Computed values

When In3GaN4 (I-42m) is calculated with HSE06, the computed minimum direct energy gap is 0.96 eV and the computed energy gap including spin-orbit interaction is 0.95 eV.
We ran r2SCAN+rVV10 on Nb3WC4 (Pm-3m, #221) and found that its atomic volume is 10.9 Å^3/atom.
We ran r2SCAN+rVV10 on ZnTeO4 (I4_1md, #109) and found that its atomic volume is 11.1 Å^3/atom.
We ran r²SCAN on Ti2Os3Si (Cmmm, #65) and found that its K0 is 283 GPa.
We ran r²SCAN on RbReO4 (Pbcn, #60) and found that its ΔEf is -2.03 eV atom⁻¹. As measured, RbReO4 (I41/a) has a formation enthalpy of -1103 kJ/mol (evaluated thermochemical data).
We ran r²SCAN on Sr2ZnO2Cl2 (I4/mmm, #139) and found that its shear modulus is 36 GPa and its Young modulus is 92 GPa.
We ran HSE06 on TaVSiO7 (P2_13, #198) and found that its computed minimum direct energy gap is 4.54 eV.
When defect chalcopyrite CdAl2S4 (I-4, #82) is calculated with r2SCAN+rVV10, the D_calc is 3.14 g cm⁻³, the energy relative to competing phases is -30 meV atom⁻¹ and the cohesive energy (E_coh) is 4.17 eV atom⁻¹. In experiments on it, the density is 3.06 g/cm³ (thiogallate).
We ran r²SCAN on Y2ZrN3 (P63/mmc) and found that its D_calc is 6.30 g cm⁻³, its energy relative to competing phases is 77 meV atom⁻¹, its cohesive energy (E_coh) is 6.61 eV atom⁻¹ and its electronic DOS g(EF) is 0.19 per eV per atom.
We ran r2SCAN+rVV10 on a (10-12)-oriented surface of CsBiTe2 (P6_3/mmc, #194) and found that its E_surf is 0.34 J/m².
When a neutral Pb vacancy in Rb7LiPb8O12 (P1) (Pb-rich) is calculated with r²SCAN, the energy of formation is 3.15 eV.
When spinel Y2ZnSe4 is calculated with r2SCAN+rVV10, the computed minimum direct energy gap is 0.62 eV.
When a (310)-oriented surface of CaY4GaS4 (I4/m, #87) is calculated with r²SCAN (remark: on (310), N next to Y, H to Ca, Ga and Y), the r2SCAN energy of NH3 fragments coadsorbed on neighboring sites is -0.97 eV.
When Ni2Cu (Pmmn, #59) is calculated with r²SCAN, the shear modulus is 89 GPa and the Young modulus is 231 GPa.
When Li3FeAl2O6 (Pna2_1, #33) is calculated with r2SCAN+U, the D_calc is 3.02 g cm⁻³ and the energy relative to competing phases is 26 meV atom⁻¹.
When Fe8SiO3(PO4)(P2O7)3 (P1, #1) is calculated with r2SCAN+U, the K0 is 126 GPa.
When In2TeS4 (I4/m, #87) is calculated with r2SCAN+rVV10, the net magnetization is 0.00 μB/atom.
We ran r²SCAN on LaZrN2 (R-3m, #166) and found that its ΔEf is -1.76 eV atom⁻¹.
We ran r²SCAN on Nd4Si2O7S3 (I4_1/amd, #141) (remark: 4f moments left out) and found that its net magnetization is 0.00 μB/atom.
We ran r²SCAN on a (101)-oriented surface of C11b NbSi2 and found that its WF is 4.85 eV. Experiment gives NbSi2 (P6222) a work function of 4.19 eV (298 K).
When NaMg3AlTe5 (P2_13, #198) is calculated with r2SCAN+rVV10, with faces that a learned potential relaxed and DFT didn't, the E_f (5 nm NP, from slabs relaxed by MLIP, not DFT) is -0.813 eV atom⁻¹.
We ran r2SCAN+rVV10 on InGa3Se5 (I2_12_12_1, #24) and found that its net magnetization is 0.00 μB/atom.
When LaCu16Ga8Al7Te32 (P-4, #81) is calculated with HSEsol, the computed energy band gap is 1.64 eV.
We ran r²SCAN on Al3PSe3 (Cmc2_1, #36) and found that its K0 is 53 GPa.